DFT results

Q: What does N12 give for chalcopyrite SnCdAs2 ((110) biaxial strain, ε = +1.6%)?
A: The computed band gap is 0.00 eV.
In experiments on unstrained SnCdAs2 (chalcopyrite, I-42d), the band gap is 0.26 eV (298 K).

Q: What does LDA (VWN) give for inverse perovskite InTi3N (+3% [001] uniaxial strain)?
A: The computed band gap is 0.00 eV.

Q: What does DFT (r2SCAN) give for CoNiTa4 (space group I422, no. 97) (+1.5% [001] uniaxial strain)?
A: The computed band gap is 0.00 eV.

Task: estimate the optB86b-vdW result for CdY2Ag (space group P4/mmm).
Answer: computed band gap 0.00 eV

Task: estimate the optPBE-vdW result for AgSrO2 (space group P4/mmm, no. 123).
Answer: computed band gap 0.00 eV

Task: estimate the r2SCAN+D3(BJ) result for beta-NaFeO2-type MgSiN2.
Answer: computed band gap 4.86 eV
As measured, it has a band gap of 5.6 eV (wurtzite-type superstructure, orthorhombic, powder, X-ray absorption and emission spectroscopy).

Q: What does r2SCAN+SOC give for Rb3AsSe4 (space group I-43m, no. 217)?
A: The computed band gap is 1.74 eV.

Task: estimate the r2SCAN+D3(BJ) result for HfZnN2 (space group I-42d, no. 122).
Answer: computed band gap 2.54 eV

Task: estimate the PBE0 result for GaAlIn2S4 (space group P1, no. 1).
Answer: computed band gap 1.86 eV

Task: estimate the DFT (PBEsol) result for Zn2SSe (space group P3m1, no. 156).
Answer: computed band gap 1.47 eV

Q: What does GW (G0W0 from HSE06) give for AuK5Br4 (space group C2/m, no. 12)?
A: The computed band gap is 5.81 eV.

Task: estimate the DFT (r2SCAN) result for VNb5C6 (space group P-3m1, no. 164).
Answer: computed band gap 0.00 eV

Q: What does r2SCAN+SOC give for SnCdCu2STe3 (space group Cm, no. 8) (at a pressure of 1.5 GPa) (remark: doubtful: the gap is so narrow that the bands may be crossed or inverted)?
A: The computed band gap is 0.13 eV.

Task: estimate the r2SCANh result for rhombohedral NbKO3 (space group R3m, no. 160) ((0001) biaxial strain, ε = -1%).
Answer: computed band gap 3.44 eV

Q: What does LAK give for Al2InN3 (space group P-3m1, no. 164) (at a pressure of 3 GPa)?
A: The computed band gap is 3.69 eV.

Q: What does RS-DDH+SOC give for GaInI6 (space group C2, no. 5) (cell parameters taken from InGaAt6)?
A: The computed band gap is 2.45 eV.

Q: What does hybrid DFT (HSE06) give for ScLa2Ge2 (space group Immm, no. 71)?
A: The computed band gap is 0.00 eV.

Q: What does DFT (r2SCAN) give for HfNiP (space group P-6m2) (-1.2% biaxial strain in the (0001) plane)?
A: The computed band gap is 0.00 eV.

Q: What does hybrid DFT (HSE06) give for BaP2O6 (space group P-31m, no. 162)?
A: The computed band gap is 6.69 eV.

Q: What does vdW-DF-C09 give for AlRhZrBa (space group F-43m, no. 216)?
A: The computed band gap is 0.00 eV.

Task: estimate the MN12-SX result for In3Sc2YTe4S2 (space group C2, no. 5).
Answer: computed band gap 1.35 eV

Task: estimate the mBJ result for Pb2CdO2Cl2 (space group C2/m).
Answer: computed band gap 3.36 eV

Q: What does PBEsol+DMFT give for InZnAgMn (space group P4mm, no. 99)?
A: The computed band gap is 0.00 eV.

Q: What does GW (G0W0 from r2SCAN) give for PbSr2O4 (space group P21/m, no. 11) (at a pressure of 4 GPa)?
A: The computed band gap is 3.32 eV.
When PbSr2O4 (orthorhombic Pbam) at ambient pressure is measured, the band gap is 1.75 eV (powder, 300 K, UV-Vis diffuse reflectance).

Task: estimate the optB88-vdW result for TiSn3S5Se3 (space group R3m) (on the lattice of ZrSn3S5Se3) (remark: doubtful: the gap is so narrow that the bands may be crossed or inverted).
Answer: computed band gap 0.13 eV

Q: What does r2SCAN+SOC give for CuAu2SbSe4 (space group I-42m, no. 121) (at a pressure of 1 GPa)?
A: The computed band gap is 0.00 eV.

Task: estimate the DD-r2SCANH result for GaBiO3 (space group R-3, no. 148).
Answer: computed band gap 4.97 eV

Q: What does DFT (PBEsol) give for HgPt3O6 (space group Cmmm, no. 65)?
A: The computed band gap is 0.23 eV.

Task: estimate the HSEsol result for BaMgC2O6 (space group R-3) (on the lattice of SrMgC2O6).
Answer: computed band gap 6.19 eV

Q: What does HSE12 give for MoNi3Al2 (space group P4/mmm)?
A: The computed band gap is 0.00 eV.

Task: estimate the hybrid DFT (HSE06) result for RhBaSiO6 (space group P312, no. 149) (remark: doubtful).
Answer: computed band gap 0.71 eV

Task: estimate the WC result for Mg4RbP2As (space group P4/mmm, no. 123).
Answer: computed band gap 1.09 eV